Calculated properties

BiSbSeTe2 [C2/m, monoclinic] | PBE+D3(BJ) | atomic volume: 30.7 Å³/atom
Al2NP [R3m, rhombohedral], (11-20) surface plane, 6.9 Å slab | RPBE (remark: doubtful: it includes the strain energy of another functional's geometry) | specific surface energy: 0.34 J/m2
Pb5Se3Te2 [C2/m, monoclinic], (100) surface plane, 19.4 Å slab | revPBE | valence band maximum below the vacuum level: 4.35 eV
wurtzite magnesium selenide [P6_3mc, hexagonal], (10-10) surface plane, 11.0 Å slab | PBE+D3(BJ) | valence band maximum below the vacuum level: 6.23 eV
WGe2 (tungsten digermanide) [I4/mmm, tetragonal], (110) surface plane, 4.7 Å slab | DFT-PBEsol | electronic density of states near the Fermi level (within about 0.2 eV): 0.922 states/eV per atom
CaCdF4 [P4/mmm, tetragonal], (101) surface plane, 9.5 Å slab | DFT-PBE | nearest-neighbor distance averaged over all atoms: 2.356 Å | slab thickness between the outermost nuclei: 7.953 Å | shortest nearest-neighbor distance: 2.345 Å
CoNiCu [P3m1, trigonal], (11-20) surface plane, 6.2 Å slab | DFT-PBEsol | nearest-neighbor distance averaged over all atoms: 2.369 Å | slab thickness between the outermost nuclei: 4.923 Å | shortest nearest-neighbor distance: 2.303 Å
PtNiTe2 [P-3m1, trigonal], (10-10) surface plane, 3.6 Å slab | optB88-vdW | electronic density of states near the Fermi level (within about 0.2 eV): 0.508 states/eV per atom
ScInN2 [P3m1, trigonal] | MACE-MPA-0+D3(BJ) (machine-learned potential) | G_Hill: 42.86 GPa | E_Hill: 114.5 GPa | elastic stiffness constant C11: 193.6 GPa | elastic stiffness constant C12: 106.3 GPa | elastic stiffness constant C13: 82.03 GPa | elastic stiffness constant C33: 144.0 GPa
Ni4InSb [P-6m2, hexagonal], (11-20) surface plane, 4.2 Å slab | DFT-PBE (remark: doubtful: it includes the strain energy of another functional's geometry) | specific surface energy: 0.80 J/m2
SnSiO4 [Pmn21] | DFT-PBEsol | heat of formation: -2.16 eV per atom
Ge2SSe [Cm, monoclinic], (010) surface plane, 5.8 Å slab | HSEsol | computed electronic band gap: 0.91 eV; vs measured: bulk Ge2SSe (alloy, Pnma): band gap 1.38 eV (polarised absorption and photoreflectance)
SiGe [P3m1, trigonal], neutral germanium on the silicon site (Ge(Si)), Si-rich environment, 36 atoms per supercell | PET-OMat-S (machine-learned potential) | E_f: -0.10 eV
WMo3Te8 [Imm2, orthorhombic], neutral vacant tellurium site (Va(Te)) (site 2 of 4), 24-atom host supercell | rVV10 | average outward displacement of the defect's nearest neighbors: -0.087 Å | largest displacement of a host atom: 0.104 Å
B2 CoFe [Pm-3m, cubic], (110) surface plane, 4.0 Å slab | DFT-PBE | electronic density of states near the Fermi level (within about 0.2 eV): 0.740 states/eV per atom | spin polarization near EF: -55.18 % | maximum local spin moment: 2.897 Bohr magnetons
AlBN2 [R3m, rhombohedral], (11-20) surface plane, 8.5 Å slab | DFT-r2SCAN | specific surface energy: 1.34 J/m2